DFT results

According to r²SCAN, AlPt9 (P-1, No. 2) has an atomic volume of 15 Å³ per atom.
According to r²SCAN, GaZn4Ba4Li4K3F24 (R3m, No. 160) has an atomic volume of 13 Å³ per atom.
At the r2SCAN+rVV10 level, CuY2KTeSe3 (Cmcm, No. 63) shows an atomic volume of 27 Å³ per atom.
At the r2SCANh level, CrCaBa2O6 (Fm-3m, No. 225) shows an atomic volume of 14 Å³ per atom.
At the r²SCAN level, Ta2TiC3 (Immm, No. 71) shows an atomic volume of 11 Å³ per atom.
At the r2SCAN+U level, Fe14Ca4O25 (R32, No. 155) shows an atomic volume of 12 Å³ per atom.
At the r²SCAN level, Au5MgBa3 (Pmmn, No. 59) shows an atomic volume of 29 Å³ per atom.
According to r²SCAN, YB3F12 (P6_3/m, No. 176) has an atomic volume of 12 Å³ per atom.
At the r²SCAN level, Pt5Cd3 (I4/mmm) shows an atomic volume of 17 Å³ per atom.
At the r²SCAN level, Er3As5O12 (P1, No. 1) shows an atomic volume of 14 Å³ per atom.
According to HSEsol, Mg26AgSe26I (F-43m, No. 216) has an atomic volume of 26 Å³ per atom.
According to HSE, rhombohedral calcium uranate has an atomic volume of 13 Å³ per atom.
At the r²SCAN level, Ba2AsO4Cl (Pbcm, No. 57) shows an atomic volume of 21 Å³ per atom.
At the GGA-PBEsol level, LaPtGe (I41md) shows an atomic volume of 22 Å³ per atom.
According to r²SCAN, Th8Co5Si9 (Amm2) has an atomic volume of 21 Å³ per atom.
According to rev-vdW-DF2, BiRhSb (P2_1/c, No. 14) has an atomic volume of 24 Å³ per atom.
In the lab, Ca2GeO4 (Pnma) shows a volume of 14.46 Å³/atom (295 K, diffraction). At the r²SCAN level, calcium orthogermanate (Pnma, No. 62) shows an atomic volume of 14 Å³ per atom.
According to r²SCAN, CaGe4O9 (P321, No. 150) has an atomic volume of 12 Å³ per atom.
At the r²SCAN level, SnMgI4 (Imma, No. 74) shows an atomic volume of 41 Å³ per atom.
According to r2SCAN+rVV10, B2SO6 (P2_1/c, No. 14) has an atomic volume of 11 Å³ per atom.
At the r²SCAN level, Zr32N43 (P-1, No. 2) shows an atomic volume of 14 Å³ per atom.
According to r²SCAN, Zr8N9 (P-3m1, No. 164) has an atomic volume of 12 Å³ per atom.
According to r2SCAN+rVV10, InCoTe2 (C2, No. 5) has an atomic volume of 30 Å³ per atom.
At the r2SCAN+U+rVV10 level, NiCaO3 (R-3, No. 148) shows an atomic volume of 11 Å³ per atom.